Calculated properties

Task: estimate the SevenNet-l3i5 (machine-learned potential) result for MnWFeB₂ (space group Cmmm).
Answer: formation energy -0.4 eV atom⁻¹

Task: estimate the AM05 result for a neutral Pt monovacancy (site 2 of 3) in Yb₃Pt₄ (space group R3̄) (28-site supercell).
Answer: DOS near E_F (about ±0.4 eV) 0.477 states/eV per atom

Task: estimate the PBEsol result for a neutral W vacancy (site 3 of 6) in TiTaW14 (space group Cmmm) (32-atom cell).
Answer: DOS near E_F (about ±0.4 eV) 0.529 states/eV per atom

Task: estimate the LDA result for Re substituting for Sn in Sr2SnO4 (space group Cmce) (1 in 4) (remark: doubtful).
Answer: calculated largest spacing between adjacent energy levels near the Fermi level 2.365 eV
Experimentally, undoped Sr2SnO4 (Cmce) has an optical gap of 4.6 eV (roughly, at an unstated temperature, by optical absorption).

Task: estimate the HISS result for a (010)-oriented surface of Cd₃ZnS₃Te (space group Cm) (film thickness 6.2 Å).
Answer: calculated smallest direct gap 3.228 eV

Task: estimate the MVS result for an Ag-for-Mg substitution in MgTa₃B₈ (space group P6/mmm) (1 out of 4).
Answer: DOS near E_F (about ±0.4 eV) 0.244 states/eV per atom

Q: What does r²SCAN give for Ga₅AlSb₆ (space group Pmm2)?
A: The lattice parameter a is 4.347 Å, the length of lattice vector b is 13.04 Å and the c lattice constant is 6.125 Å.

Q: What does PBEsol give for Ni5ZnAl2 (space group Cmmm)?
A: The DOS near E_F (about ±0.4 eV) is 0.451 states/eV per atom.